When ilmenite-type CaSnO3 ((0001) biaxial strain, ε = -1.5%) is calculated with DFT-r2SCAN, the cell volume per atom is 13 Å³ per atom. Experimentally, unstrained CaSnO3 (R-3) has a volume of 13.29 Å³/atom (diffraction).
We ran WC on Cu1 O6 Pb2 W1 [#12] and found that its electronic DOS in a window of about ±0.2 eV centered on the Fermi energy is 0.429 states/eV per atom and its maximum spin magnetic moment on a single atom is 0.001 μB.
When BiVCl6 [R-3] (+2% uniaxial strain along [0001]) is calculated with DFT-r2SCAN, the unit-cell parameter a is 6.287 Å, the unit cell dimension c is 17.67 Å, the density is 3.892 g/cm³, the avg. NN distance rNN is 2.436 Å, the min. Bi–1NN distance is 2.742 Å and the longest Bi–X distance (X = first-shell neighbor) is 2.742 Å.
We ran PET-OMat-S (machine-learned potential) on Cd1 Ge1 N1 Sr2 [#11] (in the Sr2ZnGeN lattice) and found that its bulk modulus K is 58 GPa.
When Nb4Ni3Ir5 [Pm] is calculated with DFT-r2SCAN, the electronic DOS in a window of about ±0.4 eV centered on the Fermi energy is 0.975 states/eV per atom.
We ran r2SCAN+D3(BJ) on C5H5BO4 [#14] ((001) biaxial strain, ε = -2.4%) and found that its calculated Eg^dir is 2.726 eV.
We ran DFT (LDA) on Co2 P1 [#139] (remark: doubtful) and found that its electronic DOS in a window of about ±0.4 eV centered on the Fermi energy is 0.682 states/eV per atom.
When Ge2 Nb1 Sc2 Ti1 [#115] ((001) biaxial strain, ε = -1.5%) is calculated with DFT-PBEsol, the electronic DOS in a window of about ±0.2 eV centered on the Fermi energy is 0.934 states/eV per atom, the E(ε) − E(0) is 6.022 meV/atom and the mean in-plane normal stress in the tension-positive convention is -3.380 GPa.
When W4AlGeC2 [P-6m2] is calculated with DFT-PBEsol, the lowest zone-centre optic mode frequency (negative when imaginary) is 52.20 cm^-1.
When Ga3 S1 Se2 [#156] (3 GPa) is calculated with rev-vdW-DF2, the elastic modulus C33 is 74.99 GPa, the elastic modulus C44 is 21.27 GPa and the Poisson's ratio (Voigt–Reuss–Hill average) is 0.267.
When CH3N3O2S [P-1] is calculated with rVV10, the cell volume per atom is 11 Å³ per atom. In the lab, it shows a volume of 11.45 Å³/atom (120 K, diffraction).
We ran MS2 on Bi1 O9 Sc1 Sn2 Sr2 [#65] and found that its orientationally averaged effective hole mass (harmonic average) is 1.383 m_e.